Simulation summary

DSH gives AgGdOSe (P4/nmm, no. 129) a magnetic moment per atom of 1.75 μB/atom.
r2SCAN meta-GGA predicts that FeIO6Rb (P312, no. 149) (at a pressure of 20 GPa) has a magnetic moment per atom of 0.22 μB/atom.
AM05 predicts that Co4Ge3Ti (I4/mmm, no. 139) has a magnetic moment per atom of 0.30 μB/atom.
rVV10 predicts that B2Co5 (Cmmm, no. 65) (remark: doubtful: it relaxed to a cell whose proportions differ from the given one's by over 8%) has a magnetic moment per atom of 0.77 μB/atom.
LDA+U gives cubic perovskite BaFeO3 (ε_[001] = +2.4%, uniaxial) a magnetic moment per atom of 0.83 μB/atom. In experiments on unstrained BaFeO3 (cubic perovskite, Pm-3m), the saturation moment per atom is 0.7 μB (powder, in a saturating field, magnetisation).
optPBE-vdW gives Fe3MnNi3Pt (Imm2, no. 44) a magnetic moment per atom of 1.52 μB/atom.
DFT (PBEsol) predicts that D022 Pd3V (I4/mmm, no. 139) (remark: not the ground state) has a magnetic moment per atom of 0.09 μB/atom.
rMS-RPBEl predicts that CoFe3MnNi (P4mm, no. 99) ((001) plane strained biaxially by +1.6%, remaining dimensions unchanged) has a magnetic moment per atom of 1.94 μB/atom.
DFT (PBEsol) predicts that CrRh5V2 (Amm2, no. 38) (Amm2 configuration, 100% heteroatomic pairs) (remark: not the ground state) has a magnetic moment per atom of 0.23 μB/atom.
HSE06 hybrid DFT gives Mg2N4PTi (Fmm2, no. 42) a magnetic moment per atom of 0.00 μB/atom.
DFT (PBEsol) gives AgO6V2 (P-1, no. 2) a magnetic moment per atom of 0.11 μB/atom.
r2SCAN+SOC gives CrRu5Si4 (P4/mmm, no. 123) (remark: not the ground state) a magnetic moment per atom of 0.25 μB/atom.
DFT (PBEsol) gives AgRu (P4/mmm, no. 123) a magnetic moment per atom of 0.00 μB/atom.
rev-vdW-DF2 predicts that C12H12Cl4CuN2 (P-1, no. 2) has a magnetic moment per atom of 0.03 μB/atom.
HSE06 hybrid DFT gives FeIO2 (C2/m, no. 12) a magnetic moment per atom of 0.08 μB/atom.
DD-RSH-CAM predicts that C4H12Br4FeP (F-43m, no. 216) has a magnetic moment per atom of 0.23 μB/atom.
r2SCAN meta-GGA gives MnPd6Zn (P4/mmm, no. 123) a magnetic moment per atom of 0.63 μB/atom.
r2SCAN meta-GGA predicts that Cr2O8Sr3 (R-3m, no. 166) (ε_[0001] = +1.5%, uniaxial) has a magnetic moment per atom of 0.15 μB/atom. Measurements on unstrained Cr2O8Sr3 (monoclinic, orbitally ordered, C2/c) find a saturation moment per atom of 0.1515 μB (single crystal, in a saturating field, 1.5 K, pulsed high-field magnetisation).
r2SCAN meta-GGA predicts that ordered Sr0.5Ca0.5NiO2 (I4/mmm, no. 139) has a magnetic moment per atom of 0.21 μB/atom.
rev-vdW-DF2 gives MnS3Sn (P21/m, no. 11) (alternating spin-up and spin-down (010) planes) a magnetic moment per atom of 0.00 μB/atom.
HSE06 hybrid DFT gives AgIn2MnTe4 (I-42m, no. 121) (+3% (001) biaxial strain) a magnetic moment per atom of 0.54 μB/atom.
DFT-LDA predicts that CoPd5Pt2 (I4/mmm, no. 139) (moments aligned ferromagnetically) has a magnetic moment per atom of 0.49 μB/atom.
DFT (PBEsol) predicts that manganese aluminum (Pm-3m, no. 221) (UUDD spin arrangement) has a magnetic moment per atom of 0.00 μB/atom.
r2SCAN meta-GGA gives FeGa5Os4 (P4/mmm, no. 123) (+1.6% (110) biaxial strain) a magnetic moment per atom of 0.22 μB/atom.